First-principles data

| Crystal | Symmetry | Case | Method | Volume [Å³ per atom] | observed |
|---|---|---|---|---|---|
| Mg2Ho3V6 | Im-3m | - | DFT (PBE) | 19.5 | - |
| smithsonite (ZnCO3) | - | -2% biaxial strain in the (10-10) plane | DFT (PBE) | 9.6 | unstrained ZnCO3 (R-3c): volume 9.39 Å³/atom (diffraction) |
| Ge5C | P3m1 | - | DFT (PBEsol) | 19.1 | - |
| Cu3Zn2Al5 | Cm | - | DFT (PBEsol) | 14.5 | - |
| LaGdO3 | P3m1 | +2% biaxial strain in the (0001) plane | DFT (PBE) | 15.8 | - |
| TlGaBi2 | P4/mmm | +2% biaxial strain in the (001) plane | DFT (PBEsol) | 28.0 | - |
| PbZn2 | P6_3/mmc | - | DFT (PBEsol) | 19.4 | - |
| Pb2SnS2Se | I4mm | - | DFT (PBEsol) | 26.0 | - |